MgCu4Zn [F-43m] / rVV10 / theoretical bandgap 0.00 eV
YCuRh2C [P4/mmm, no. 123] / PET-OMat-S (machine-learned potential) / heat of formation -0.25 eV/atom
Ca2SSe [R-3m, no. 166], +1.5% [0001] uniaxial strain, lateral dimensions fixed / DFT-LDA / total energy per atom referenced to zero strain 1.679 meV per atom / longitudinal stress in uniaxial tension (+) or compression (−) 1.561 GPa
Ni2SiO4 [Fd-3m, no. 227], (110) plane strained biaxially by -1.6% / Hartree-Fock (remark: without LO-TO splitting) / highest optical phonon frequency at Γ 928 cm-1; vs lab value: unstrained Ni2SiO4 (Fd-3m): highest zone-centre phonon = 848 cm⁻¹ (Raman)
ScRhPt2 [P4/mmm, no. 123] / DFT (PBEsol) (remark: without LO-TO splitting) / highest optical phonon frequency at Γ 247 cm-1
Ba2HfSe4 [I4/mmm, no. 139] / DFT (PBEsol) (remark: without LO-TO splitting) / highest optical phonon frequency at Γ 244 cm-1
BiSb3Se6 [Pm] / PET-MAD-S 1.6+D3(BJ) (machine-learned potential) / heat of formation -0.33 eV/atom
Ta2Hf2GeSi [P4mm, no. 99] / r2SCAN meta-GGA / softest optical mode frequency at q = 0 (negative if unstable) 36.58 cm-1
AlB2As3 [I-4m2, no. 119], external pressure of 10 GPa / r²SCAN+D3(BJ) / theoretical E_g (direct) 0.842 eV
ilmenite-type LiNbO3 [R-3, no. 148] / AM05 / mean atomic volume 11.2 Å^3/atom; vs lab value: volume = 11.26 Å³/atom (diffraction)
CaLaCu [Cmcm, no. 63] / r²SCAN+rVV10 / DOS near E_F (about ±0.2 eV) 0.913 states/eV per atom
La2AgIn3 [P3m1, no. 156], external pressure of 6 GPa / PET-MAD-S 1.6 (machine-learned potential) / mean atomic volume 24.6 Å^3/atom
SrCaTe2 [R-3m] / DFT (PBEsol) / mean atomic volume 33.5 Å^3/atom
ZrPtPdIn [F-43m, no. 216] / rSCAN / DOS near E_F (about ±0.2 eV) 0.598 states/eV per atom / mean Fermi speed 4.728 10⁵ m/s
HfNb2Mn3 [P4/mmm, no. 123] / r2SCAN meta-GGA / magnetic moment 0.05 μB per atom
Sn3GeO8 [R-3, no. 148] / DFT (PBEsol) / heat of formation -1.63 eV/atom